Calculated properties

Calculations on Al2PAs in R3m with HSE06@PBE yield a theoretical band gap of 2.06 eV.
Calculations on a neutral H interstitial in zinc-blende AlP in F-43m (54-atom cell, P-rich) with MACE-MPA-0 (machine-learned potential) yield a formation energy of 1.54 eV.
Calculations on Ge1 Si1 W1 in C2/m, no. 12 with GGA-PBEsol yield a lattice constant a of 8.643 Å, a lattice constant b of 3.257 Å, a lattice constant c of 12.64 Å, a density of 11.11 g/cm³, a mean distance to the nearest neighbour of 2.621 Å and a β of the conventional cell of 107.1 °.
Calculations on the (11-20) surface of CuPt-ordered Ga2PAs in R3m (4.0 Å film) with HSE06@PBE yield an ionization energy of 5.83 eV.
With SevenNet-0 (machine-learned potential), we obtain for ordered GaAs0.8Sb0.2 in R3m, no. 160 a volume of 24.9 Å³ per atom.
With GGA-PBEsol, we obtain for the (100) sodium iron arsenide surface in P4/nmm, no. 129 (5.8 Å thick film) (remark: doubtful) a mean distance to the nearest neighbour of 2.495 Å, a distance between the film's outermost nuclei of 4.832 Å and a shortest distance between two atoms of 2.250 Å.
Calculations on the (010) ordered Hf0.5Ti0.5N surface in Pmmn, no. 59 (8.8 Å thick film) with rev-vdW-DF2 yield a density of states within about 0.2 eV of the Fermi level of 0.442 states/eV per atom.
Calculations on a (010)-oriented surface of barium lanthanum niobium oxide (Ba2LaNbO6) in C2/m, no. 12 (12.3 Å thick film) with HSE yield a theoretical smallest direct gap of 3.647 eV.
With GGA-PBEsol, we obtain for an atomically thin sheet of platinum(IV) sulfide in P-3m1, no. 164 (1 layer thick) a theoretical band gap of 1.81 eV. Measurements on PtS2 (1T layered, P-3m1) find a band gap of 1.03 eV (few layers, film, 3.8 nm, 77 K, STS).
Calculations on a neutral barium-site vacancy (V(Ba)) in inverse perovskite lithium barium fluoride (relative to the pure elements, supercell of 40 atoms) with AM05 (remark: doubtful: it includes the strain energy of another functional's geometry) yield a formation energy of 13.04 eV.
With GGA-PBE, we obtain for the (010) surface of NbMo in Cmmm (11.5 Å film) a work function of 4.48 eV.
With LAK, we obtain for ordered BaZr0.5Ti0.5O3 in Fm-3m, no. 225 a theoretical widest gap near the Fermi level of 2.996 eV and a theoretical gap between filled and empty levels of 2.996 eV. In the lab, BaZr0.5Ti0.5O3 (alloy, Pm-3m) shows a band gap of 3.3 eV (diffuse reflectance).